Computed values

DD-r²SCANH gives a neutral Mn self-interstitial in CaMnOS in Cmc2₁ (32-atom host supercell) (remark: not the ground state) a theoretical largest energy gap near the Fermi level of 1.444 eV, a theoretical electronic gap between occupied and empty levels of 1.444 eV, a total magnetic moment per cell of 43 μ_B and a largest local magnetic moment (spin contribution) of 4.212 μ_B.
rMGGAC gives neutral antisite Be on the Zn sublattice in MgBeZnTe₃ in P3m1 (24-atom host supercell) a theoretical largest energy gap near the Fermi level of 2.984 eV and a theoretical electronic gap between occupied and empty levels of 2.984 eV.
HISS gives a neutral Sn-on-Cu antisite in a sheet of Cu2SnBr6 (36-atom cell) a theoretical largest energy gap near the Fermi level of 2.324 eV, a total magnetic moment per cell of 1 μ_B and a largest local magnetic moment (spin contribution) of 0.096 μ_B.
HSE gives Ir substituting for Nb in monoclinic wolframite ScNbO₄ (1 out of 4) a theoretical largest energy gap near the Fermi level of 1.733 eV, a theoretical electronic gap between occupied and empty levels of 1.429 eV and a total magnetic moment per cell of 2 μ_B. Measurements on undoped ScNbO4 (monoclinic wolframite-type, P2/c) find a band gap of 4.8 eV (powder, UV-vis diffuse reflectance).
LDA gives Cl substituting for S in Sn₂TeS₆ in P3̄1m (1 out of 18) a theoretical largest energy gap near the Fermi level of 0.736 eV and a theoretical electronic gap between occupied and empty levels of 0.000 eV.
LC-ωPBE gives Cd substituting for Hg in AgHg2TlS4 in I-42m (1 in 8) (remark: doubtful) a theoretical largest energy gap near the Fermi level of 4.941 eV and a theoretical electronic gap between occupied and empty levels of 4.941 eV.
HSE predicts that a neutral Cd vacancy defect (site 1 of 3) in MgCd₆ZnSe₈ in P4̄2m (32-atom host supercell) has a theoretical largest energy gap near the Fermi level of 1.795 eV and a theoretical electronic gap between occupied and empty levels of 0.000 eV.
MS1 predicts that Re substituting for W in ZnWO4 in P2/c (1 in 4) has a theoretical largest energy gap near the Fermi level of 2.230 eV and a theoretical electronic gap between occupied and empty levels of 0.227 eV.
r²SCAN gives a neutral O vacancy defect (site 3 of 3) in Sr₃IrO₆ in P2₁/c (40-atom host supercell) (remark: not the ground state) a theoretical largest energy gap near the Fermi level of 0.218 eV and a theoretical electronic gap between occupied and empty levels of 0.000 eV.
DD-PBE0 predicts that Ga₃Al₅P₈ in Amm2 has a theoretical largest energy gap near the Fermi level of 2.228 eV and a theoretical electronic gap between occupied and empty levels of 2.228 eV.
HSE predicts that Ge substituting for Ga (site 3 of 3) in Ga₃AlP₂Sb₂ in Pm (1 out of 12) has a theoretical largest energy gap near the Fermi level of 0.278 eV and a theoretical electronic gap between occupied and empty levels of 0.000 eV.
HISS+SOC gives Se substituting for Te in a sheet of WTe₂ (x_Se = 7.14%) a theoretical largest energy gap near the Fermi level of 1.176 eV and a theoretical electronic gap between occupied and empty levels of 1.176 eV.
HSE predicts that Cs₄CdNi₃F₁₂ in R3̄m has a theoretical largest energy gap near the Fermi level of 5.702 eV, a theoretical electronic gap between occupied and empty levels of 5.702 eV and a largest local magnetic moment (spin contribution) of 1.797 μ_B.
DD-RSH-CAM predicts that B substituting for O in MgO₂ in Pa3̄ (x_B = 12.5%) has a theoretical largest energy gap near the Fermi level of 4.227 eV, a theoretical electronic gap between occupied and empty levels of 4.227 eV, a total magnetic moment per cell of 1 μ_B and a largest local magnetic moment (spin contribution) of 0.298 μ_B. When MgO2 (Pa-3) is measured, the optical gap is 4.41 eV (nanostructure, UV-Vis absorption).
HSEsol gives S substituting for Br (next to 1 Ca and 2 Pb) in a sheet of Ca₂PbBr₆ (1 out of 18) a theoretical largest energy gap near the Fermi level of 3.195 eV, a total magnetic moment per cell of 1 μ_B and a largest local magnetic moment (spin contribution) of 0.473 μ_B.
GGA-PBEsol gives O substituting for S in Rb₂Pt₃S₄ in Fmmm (1 out of 16) a theoretical largest energy gap near the Fermi level of 1.310 eV and a theoretical electronic gap between occupied and empty levels of 1.310 eV.
TASK gives Sr substituting for Cd in stannite-type Cu₂CdSnS₄ (1 out of 4) a theoretical largest energy gap near the Fermi level of 0.856 eV and a theoretical electronic gap between occupied and empty levels of 0.713 eV. When undoped Cu2CdSnS4 (tetragonal, I-42m) is measured, the band gap is 1.38 eV.
HSE gives GaB₂P₂Sb in P3m1 a theoretical largest energy gap near the Fermi level of 0.914 eV and a theoretical electronic gap between occupied and empty levels of 0.914 eV.
HSE gives In₄Ga₄As₅Sb₃ in Amm2 a theoretical largest energy gap near the Fermi level of 0.262 eV and a theoretical electronic gap between occupied and empty levels of 0.262 eV.
HSE gives MgCd₂Zn₂O₅ in Cm a theoretical largest energy gap near the Fermi level of 1.946 eV and a theoretical electronic gap between occupied and empty levels of 1.946 eV.
CAM-B3LYP predicts that Ag₃VTe₄ in P4̄3m has a theoretical largest energy gap near the Fermi level of 3.697 eV and a theoretical electronic gap between occupied and empty levels of 3.697 eV.
PBEsol+D3 gives Bi₂Ge₃O₉ in P6₃/m a theoretical largest energy gap near the Fermi level of 3.122 eV and a theoretical electronic gap between occupied and empty levels of 3.122 eV.
HSE gives a neutral Ta vacancy defect in TaPO₅ in P4/nmm (28-atom host supercell) (remark: doubtful) a theoretical largest energy gap near the Fermi level of 2.116 eV, a theoretical electronic gap between occupied and empty levels of 0.193 eV and a total magnetic moment per cell of 1 μ_B.
r²SCAN predicts that Ta substituting for Po in Cs₂PoI₆ in Fm3̄m (1 out of 4) has a theoretical largest energy gap near the Fermi level of 1.690 eV and a theoretical electronic gap between occupied and empty levels of 0.000 eV.
GGA-PBEsol predicts that a neutral Rb self-interstitial in RbCuC₂ in P4₂/mmc (32-atom host supercell) has a theoretical largest energy gap near the Fermi level of 1.663 eV and a theoretical electronic gap between occupied and empty levels of 0.000 eV.
HSE predicts that Bi substituting for Te (site 2 of 2) in Ge₆SSe₃Te₂ in P3m1 (1 out of 6) has a theoretical largest energy gap near the Fermi level of 0.300 eV and a theoretical electronic gap between occupied and empty levels of 0.000 eV.
v2-sregTM predicts that a neutral H self-interstitial in BeH₂ in I4̄2d (48-atom host supercell) has a theoretical largest energy gap near the Fermi level of 2.671 eV and a theoretical electronic gap between occupied and empty levels of 0.000 eV.
HSE predicts that MnSe in Amm2 has a theoretical largest energy gap near the Fermi level of 2.434 eV, a theoretical electronic gap between occupied and empty levels of 2.434 eV and a largest local magnetic moment (spin contribution) of 4.535 μ_B. In experiments on MnSe (NaCl type, Fm-3m), the band gap is 2.5 eV.
DD-RSH-CAM gives SiO₂ in P2₁2₁2₁ a theoretical largest energy gap near the Fermi level of 10.95 eV and a theoretical electronic gap between occupied and empty levels of 10.95 eV. Experiment gives SiO2 (P3221) an optical gap of 8.5 eV (the onset of absorption, not the exciton's peak, at 80 K, by optical absorption, on a single crystal).
r²SCAN predicts that Al substituting for Mg in Cs₂SrMgBi₂ in P4̄m2 (1 out of 4) has a theoretical largest energy gap near the Fermi level of 0.639 eV and a theoretical electronic gap between occupied and empty levels of 0.000 eV.
r²SCAN predicts that Cl substituting for Te (site 2 of 4) in GeBi₄Te₇ in P3̄m1 (1 out of 21) has a theoretical largest energy gap near the Fermi level of 0.676 eV and a theoretical electronic gap between occupied and empty levels of 0.000 eV. In experiments on undoped GeBi4Te7 (P-3m1), the band gap is 0.21 eV (electrical resistivity).
HSE predicts that a neutral Hf vacancy (site 1 of 2) in Hf2Se3 in P21/m (30-atom cell) has a theoretical largest energy gap near the Fermi level of 0.493 eV and a theoretical electronic gap between occupied and empty levels of 0.000 eV.